First-principles data

Crystal & Symmetry & System & Method & Remark & Result & experimental value \\
\hline
AsTeS2 & P1 & - & r²SCAN and r²SCAN+rVV10 & - & highest polar longitudinal frequency 376 cm-1 & - \\
lanthanum palladium silicide LaPd$_2$Si$_2$ & I4/mmm, #139 & - & r²SCAN & - & electron phonon coupling lambda 0.41; three lowest branches share of lambda 36 %; superconducting temperature 0.32 K; superconducting temperature anisotropic 0.45 K; superconducting temperature by McMillan's formula 0.37 K; superconducting temperature by Allen and Dynes formula 0.38 K & superconducting temperature = 0.39 K \\
yttrium platinum boride YPt$_2$B & P6$_2$22, #180 & n-type conduction & r²SCAN with spin–orbit coupling & The undoped crystal's own electrons and holes change the coefficient by 10 μV/K or more up to 10²⁰ per cm³ at 300 K, up to 10²¹ at 600 K and up to 10²¹ at 900 K, and the second set's often at heavier doping and lower temperature too. Those values hang on the overlap, and on giving electrons and holes the same relaxation time. r2SCAN can close a real gap. HSE06 gives these bands no gap & Seebeck coefficient at 300 K (doping 1e+18 per cm³) -9 μV/K; Seebeck coefficient at 300 K (doping 1e+19 per cm³) -9 μV/K; Seebeck coefficient at 300 K (doping 1e+20 per cm³) -11 μV/K; Seebeck coefficient at 300 K (doping 1e+21 per cm³) -27 μV/K & - \\
barium manganese tin fluoride BaMnSn$_2$F$_8$ & P$\bar{1}$, #2 & - & r²SCAN+U+rVV10 & has imaginary modes; without LO-TO splitting & highest zone-center phonon frequency 391 cm-1 & - \\